Simulation summary

| Formula | Space group | Case | Functional | Remark | Result | measured |
|---|---|---|---|---|---|---|
| ordered Ge0.8Si0.2 | C2/m | - | DFT (LDA) | - | calculated widest band gap in the vicinity of the Fermi level 0.374 eV; calculated ε(lowest unoccupied) − ε(highest occupied) 0.374 eV | Ge0.8Si0.2 (diamond, random alloy, Fd-3m): band gap = 0.85 eV (300 K) |
| Nb2AsP | Imm2 | (010) surface, 8.5 Å film | RPBE | - | N(E) within ~0.2 eV of EF 0.702 states/eV per atom | - |
| Zr2Fe | I4/mcm | - | DFT-r2SCAN | - | cell length a 6.224 Å; c 5.748 Å | a = 6.369, c = 5.591 Å (powder X-ray diffraction) |
| BaAgAs (barium silver arsenide) | P6_3/mmc | substitutional Zn on the Ag site, substituted fraction x = 1/8 | DFT-PBE | - | cell length a 4.632 Å; c 9.186 Å; mean dopant-site bond length (CN = 3) 2.592 Å; volumetric strain based on volume per atom -0.210 % | - |
| Ba-Hg-Cd-Sn compound Ba4HgCdSn2 | R-3m | - | PET-MAD-S 1.6 (machine-learned potential) | - | compression modulus 29 GPa | - |
| 3R-MoSe2 | - | 2D sheet, thickness 1 layer | PBE+D3(BJ) | - | electron affinity χ 3.72 eV | - |
| ordered Sn0.5Ge0.5O2 | P2/c | (001) surface plane, t_film = 7.6 Å | rigid-ion Morse (force field) | - | surface energy per unit area 1.99 J m⁻² | - |
| HfSSe | P3m1 | - | DFT (LDA) | doubtful: it includes the strain energy of another functional's geometry | ΔHf -1.51 eV per atom | - |
| VSe2 (vanadium selenide) | - | substitutional Br on the Se site in a sheet, Br doping level: 12.5% | DFT-PBE | doubtful | E_vac − EF 5.03 eV | - |
| rock-salt BrLi | Fm-3m | - | DFT-r2SCAN | - | cell length a 5.480 Å; volumetric mass density 3.505 g/cc; mean NN distance 2.740 Å; smallest interatomic separation 2.740 Å | a = 5.49 Å (NaCl structure, x-ray diffraction), density = 3.47 g/cm³ (rock salt, 295 K, X-ray density) |
| AlN (aluminum nitride) | - | (10-10) surface plane, t_film = 16.2 Å | HSE06@PBE | - | VBM depth below vacuum 6.59 eV | AlN (P63mc): ionisation energy = 9.5 eV (air-exposed epitaxial film, unchanged after sputter and anneal, synchrotron ARUPS) |
| Ga2InSSe2 | Cm | - | DFT-PBE | - | reciprocal of the direction-averaged inverse hole effective mass 0.231 m₀ | - |
| Fe-Co-Ni compound FeCoNi | I4mm | (100) surface plane, t_film = 6.1 Å | revPBE | - | E_vac − EF 3.76 eV | - |
| Sr2ScVO6 (strontium scandium vanadium oxide) | I4/m | - | DFT-PBEsol | - | total (electronic + ionic) dielectric constant 135.3 | - |
| Mg-Pb compound MgPb | P4/mmm | (110) surface plane, t_film = 7.8 Å | DFT (LDA) | - | calculated VBM–CBM gap 0.00 eV | - |
| SnSi2CGe2 | P3m1 | B substituting for C, 1 in 4 | DFT-r2SCAN | doubtful | energy of substitution -0.62 eV | - |
| PtNiSi2 | Pmn21 | (100) surface, 5.3 Å film | DFT-PBE | - | E_vac − EF 4.67 eV | - |
| Co-Ni-Cu compound CoNiCu2 | Pmmm | (110) surface plane, t_film = 4.1 Å | EAM (force field) | - | surface energy per unit area 1.67 J m⁻² | - |
| wurtzite MgSe | P6_3mc | - | PBE+D3(BJ) | doubtful: it includes the strain energy of another functional's geometry | ΔHf -1.23 eV per atom | MgSe (phase not stated): formation enthalpy = -65.2 kcal/mol (298 K) |
| GaP | R-3m | neutral Ga-on-P antisite, under +0.75% of biaxial strain in the (0001) plane, 28-atom cell, P-rich | DFT-PBEsol | - | formation enthalpy 2.33 eV | - |
| LiNiO2 (lithium nickel oxide) | I4_1/amd | - | DFT-PBE | - | cell length a 4.008 Å; c 8.336 Å; volumetric mass density 4.843 g/cc; mean NN distance 1.922 Å; smallest interatomic separation 1.892 Å | LiNiO2 (R-3m): density = 4.8 g/cm³ |
| Pb3ZrTi2O9 | Pmm2 | neutral O vacancy (site 5 of 6), 30-atom cell | DFT-PBE | - | mean outward NN displacement Δr around the defect 0.006 Å; maximum change in position of a host atom 0.146 Å | - |
| WS2 | P63/mmc | sheet, 2 layers | DFT-HSE06 | - | calculated VBM–CBM gap 1.97 eV | WS2 (2H monolayer, P63/mmc): band gap = 2.26 eV (monolayer, UV-vis absorption) |
| ZrSi2 | Cmcm | (001) surface, 7.4 Å film | PET-OMat-S (machine-learned potential) | - | surface energy per unit area 1.53 J m⁻² | - |
| TiN (titanium nitride) | - | - | DFT-PBEsol | doubtful: it includes the strain energy of another functional's geometry | ΔHf -1.90 eV per atom | formation enthalpy = -337.86 kJ/mol (298 K) |
| Fe-Pt-Pd-Ni compound FePtPd2Ni2 | C2 | (100) surface plane, t_film = 6.5 Å | DFT-PBEsol | - | N(E) within ~0.2 eV of EF 1.171 states/eV per atom; degree of spin polarisation around EF -64.87 %; largest on-site spin moment 3.121 Bohr magnetons | - |
| PtIn2 | - | (111) film, about 15 Å thick, with Sn for the outermost In | DFT-PBE | - | E_vac − EF 4.31 eV | - |
| ordered Ga0.5Al0.5Sb | P3m1 | neutral Sb on the Ga site, supercell of 36 atoms | DFT-PBEsol | doubtful | total spin magnetic moment of the cell 0.201 Bohr magnetons; largest on-site spin moment 0.013 Bohr magnetons | - |
| Hf3TiN4 | Pmmm | W substituting for Hf (site 1 of 2), 1 in 12 | optB88-vdW | doubtful: it includes the strain energy of another functional's geometry | energy of substitution 3.61 eV | - |
| ordered CoSi0.75Ge0.25 | Im-3m | - | DFT-PBEsol | - | N(E) within ~0.4 eV of EF 0.694 states/eV per atom; degree of spin polarisation around EF -32.91 %; largest on-site spin moment 0.533 Bohr magnetons; formation energy referenced to the Pm-3m phases of CoSi and CoGe 28.12 meV atom⁻¹ | - |
| ZnSe (zinc selenide) | - | (110) surface plane, t_film = 6.1 Å | DFT-PBE | - | VBM depth below vacuum 5.71 eV | ionisation energy = 6.82 eV ((110) face, photothreshold) |
| rock-salt InSe | - | (110) surface plane, t_film = 10.5 Å | PW91 | doubtful: it includes the strain energy of another functional's geometry | surface energy per unit area 0.22 J m⁻² | - |